Compound, Symmetry, Case, Theory, Remark, Calculated band gap [eV], measured
MgTi2C, R3m, -, HSE06, -, 0.00, -
InAl2N3, I-4m2, -, r²SCAN, -, 2.22, -
F, Fmmm, at p = 3 GPa, HSE06+D3, doubtful: two programs disagree under rVV10, 5.52, -
BC8 Si, -, applied [001]–[110] shear of +1.8%, MS-B86bl, -, 0.00, "unstrained Si (BC8, Ia-3): band gap = 0.03 eV (direct)"
V3Mo2, R-3m, "ε_[0001] = -1.5%, uniaxial", HSE06, -, 0.00, -
Hf2Zr3Rh, R-3m, fixed Hf2Ti3Rh cell, sX-LDA, -, 0.00, -
Ga2Al2In3P7, Imm2, -, r²SCAN, -, 1.87, -
beta-SrHN, -, -, HSE06, -, 3.16, -
LaMn2Ge2N, Cmmm, under biaxial strain of +1% in the (001) plane, HSE06, -, 0.00, -
SrCaBi4O8, Cm, -1.2% biaxial strain in the (100) plane, rVV10, -, 2.35, -
CdMgZnSSe2, Cc, "ε_[010] = -1.5%, uniaxial", HSE06, -, 2.69, -
orthorhombic NaBF4, -, at p = 4.5 GPa, PBE0, -, 11.72, -
HfSn2S4Se2, Cm, -, LDA, -, 0.19, -
Cd2MnI6, P-31m, fixed Ca2MnI6 cell, HISS, -, 3.57, -
Mg3HfZr2Ir3Al3, Imm2, -, evGW0@r2SCAN, -, 1.56, -
SiGe3O8, P-4, under biaxial strain of -2.4% in the (001) plane, HSE06, -, 6.17, -
Ba2Ca2SiGeTe8, Pm, -, evGW0@r2SCAN, -, 1.67, -
In5GaS8, I-4, at p = 4 GPa, r²SCAN, -, 0.00, -
ε-In2S3, -, under biaxial strain of +0.5% in the (10-10) plane, r²SCAN, -, 0.96, "unstrained In2S3 (beta, tetragonal, I41/amd): band gap = 2.0 eV (single crystal, optical absorption)"
In5N3Sb2, R-3m, fixed In5N3As2 cell, HSE06, -, 0.00, -
MgZnCd2Te4, Cm, under biaxial strain of +3% in the (010) plane, DD-r2SCANH, -, 1.97, -
Lu2S2Se, Immm, -, HSE06, -, 2.65, -
Ga5As4Sb, R3m, -, HISS+SOC, -, 0.62, -
CsSrAlI6, P312, -, HSE06, -, 3.35, -